When C$_{6}$H$_{8}$N$_{10}$O$_{10}$ [P$\bar{1}$] is calculated with PET-OMAD-S+D3(BJ) (machine-learned potential), the mean atomic volume is 10 A^3/atom. In the lab, it shows a volume of 10.11 Å³/atom (173 K, diffraction).
We ran SCAN+rVV10 on LuZnPTe [R$\bar{3}$m] and found that its computed E$_{g}$^dir is 0.267 eV.
When Ti$_{3}$MoIr$_{2}$ [P$\bar{3}$m1] is calculated with MACE-MPA-0 (machine-learned potential), the bulk modulus is 222 GPa.
We ran DFT-PBEsol on Li2Ti7Nb6O30 [P3] (remark: doubtful) and found that its hole conductivity effective mass (directional harmonic mean) is 3.346 m₀.
We ran GAM on Pb$_{5}$C$_{2}$Ge$_{3}$ [R3m] (remark: doubtful: it includes the strain energy of another functional's geometry) and found that its formation enthalpy is 1.0 eV/atom.
When VPtS$_{2}$Se$_{2}$ [Pm] is calculated with rev-vdW-DF2, the formation enthalpy is -0.6 eV/atom.
When Sn$_{8}$Pb [I4/mmm] is calculated with BLYP, the computed band-gap energy is 0.0 eV.
We ran DFT (r2SCAN) on ScRhPtSn [I-4m2] and found that its unit-cell edge length a is 4.223 Å, its c is 7.597 Å, its ρ is 11.32 g/cc, its mean nearest-neighbour distance is 2.840 Å, its shortest Sc–X distance (X in the first shell) is 2.840 Å and its longest Sc bond length in the first coordination shell is 2.986 Å.
We ran PET-OMat-S (machine-learned potential) on Fe$_{2}$NiB [I$\bar{4}$] (uniaxially strained by -0.5% along [001]) and found that its mean atomic volume is 10 A^3/atom.
When Sc$_{6}$ZrTiO$_{2}$ [Cm] is calculated with DFT (r2SCAN), the ρ is 3.934 g/cc, the mean nearest-neighbour distance is 2.302 Å, the unit-cell edge length a is 10.26 Å, the b is 6.429 Å, the c is 5.644 Å and the angle β between the conventional lattice vectors a and c is 90.09 degrees.
When LiAlS$_{2}$ [I$\bar{4}$2d] is calculated with hybrid DFT (HSE06), the computed E$_{g}$^dir is 4.602 eV, the hole conductivity effective mass (directional harmonic mean) is 0.709 m₀, the Hill shear modulus is 24.56 GPa, the Hill-averaged Young's modulus is 63.17 GPa, the elastic tensor component C$_{11}$ is 71.55 GPa and the elastic tensor component C$_{12}$ is 30.34 GPa.
When MoCo$_{4}$Al$_{5}$ [P4/mmm] is calculated with DFT (r2SCAN), the ρ is 6.462 g/cc, the mean nearest-neighbour distance is 2.466 Å, the unit-cell edge length a is 2.818 Å, the c is 15.10 Å and the avg. NN distance at the Mo site (12 neighbors) is 2.783 Å.